Simulation summary

We ran DFT (PBE) on Mo substituting for W in TaW (Cmmm) (12.5% Mo) and found that its electronic density of states near the Fermi level (within about 0.4 eV) is 0.726 states/eV per atom.
When the (0001) surface of hcp Ge (P63/mmc) (10.0 Å film) is calculated with DFT (r2SCAN), the surface energy is 0.2 J/m2. When Ge (Fd-3m) is measured, the surface energy is 1.06 J/m² ({111} implied).
We ran DFT (PBEsol) on the (100) face of orthorhombic Ag$_3$Sn (t$_{film}$ = 4.8 Å) and found that its average nearest-neighbor distance is 2.914 Å, its slab thickness between the outermost nuclei is 2.540 Å and its shortest interatomic distance is 2.905 Å.
We ran DFT (PBEsol) on Hf$_2$TaC$_3$ (hafnium tantalum carbide) (P-3m1) and found that its electronic density of states near the Fermi level (within about 0.4 eV) is 0.229 states/eV per atom.
When the (11-20) face of SrAgAs (strontium silver arsenide) (P6$_3$/mmc) (t$_{film}$ = 8.9 Å) is calculated with DFT (r2SCAN), the surface energy is 0.9 J/m2.
When HfZr$_2$GeO$_8$ (P2/m) is calculated with DFT (PBEsol), the static dielectric constant κ is 28.
We ran DFT (PBEsol) on a 2D form of Zr$_2$S$_3$Te (remark: doubtful) and found that its electronic density of states near the Fermi level (within about 0.4 eV) is 0.153 states/eV per atom.
When B2 LiF is calculated with DFT (PBEsol), the cell volume per atom is 8 Å³ per atom. Experiment gives LiF (Fm-3m) a volume of 8.17 Å³/atom (diffraction).
When the (001) surface of karrooite (MgTi2O5) (Cmcm) (10.0 Å film) is calculated with PBEsol+U, the electron affinity χ is 3.1 eV.
We ran PBE+D3(BJ) on a 2D form of NbS$_2$ (niobium sulfide) (P6$_3$/mmc) (3-layer) and found that its electronic density of states near the Fermi level (within about 0.2 eV) is 0.833 states/eV per atom.
When Ca3P2O8 (R-3m) is calculated with PBE+D3(BJ), the cell volume per atom is 11 Å³ per atom. In the lab, it shows a volume of 11.42 Å³/atom (diffraction).
When In$_2$GaAl$_3$Sb$_6$ (indium gallium aluminum antimonide) (Cm) is calculated with PET-MAD-S 1.6 (machine-learned potential), the bulk modulus B is 47 GPa.
When a neutral missing In atom in InGaSe$_2$ (indium gallium selenide) (R3m) (28-atom host supercell, chemical potentials taken from the elemental phases) is calculated with PBE+D4 (remark: doubtful: it includes the strain energy of another functional's geometry), the formation enthalpy is 3.0 eV.
When Hg$_3$Mg$_3$SeS$_5$ (P31m) is calculated with DFT (PBEsol), the density ρ is 5.152 g/cm3, the average nearest-neighbor distance is 2.493 Å, the lattice parameter a is 7.149 Å, the lattice constant c is 6.656 Å, the mean S–neighbor distance (4 nearest neighbors) is 2.500 Å and the mean Se–neighbor distance (4 nearest neighbors) is 2.624 Å.
We ran DFT (LDA) on a neutral Al vacancy (site 2 of 4) in InAl4P5 (Cm) (30-atom cell) (remark: doubtful: the moment doesn't fit the electron count, so bands are partly filled on this k-mesh) and found that its net spin magnetic moment per cell is 1.374 μ_B and its largest local spin magnetic moment μ$_{spin}$ is 0.409 μ_B.
We ran DFT (LDA) on TaNbSe$_8$ (tantalum niobium selenide) (P422) (remark: doubtful: it includes the strain energy of another functional's geometry) and found that its ΔH$_f$ is -0.5 eV/atom.
When Pb substituting for Ca in Ca$_2$BiNbO$_6$ (calcium bismuth niobium oxide) (Amm2) (substitution level 1/8) is calculated with DFT (PBEsol), the ΔE$_{sub}$ is 4.0 eV.
We ran DFT (PBEsol) on CeNi$_2$Ge$_2$ (cerium nickel germanide) (I4/mmm) and found that its electronic density of states near the Fermi level (within about 0.2 eV) is 1.381 states/eV per atom.
We ran PBE+D3 on Sb substituting for Bi in Na3Bi (Fm-3m) (1 in 8) and found that its calculated HOMO-LUMO energy gap ΔE$_{HL}$ is 0.000 eV.
We ran r2SCAN+D3(BJ) on the (001) face of face-centered cubic Sr (t$_{film}$ = 18.0 Å) and found that its electron work function is 2.5 eV. Experiment gives Sr (Fm-3m) a work function of 2.7403 eV (effective Richardson-Dushman value, from emission slope, thermionic emission).
We ran DFT (PBEsol) on Mg$_4$SnSiO$_8$ (F-43m) and found that its ΔH$_f$ is -2.5 eV/atom.
When the (100) face of Sr$_2$Ca$_2$SiGe (Pmn2$_1$) (t$_{film}$ = 7.4 Å) is calculated with DFT (LDA), the electron affinity χ is 3.2 eV.
We ran PBE+D3 on In5Ga3N8 (P-4) and found that its calculated HOMO-LUMO energy gap ΔE$_{HL}$ is 0.092 eV.
When TlInGeCl3I3 (R3m) is calculated with PET-OMat-S (machine-learned potential), the cell volume per atom is 38 Å³ per atom.